Simulation summary

Within TPSSh, scheelite-type barium molybdate(VI) is found to have a theoretical bandgap of 5.11 eV. Measurements on it find an optical gap of 4.43 eV (at an unstated temperature, by optical absorption, on a single crystal).
Within HSE06, NiAu3 (space group I4/mmm) is found to have a theoretical bandgap of 0.00 eV.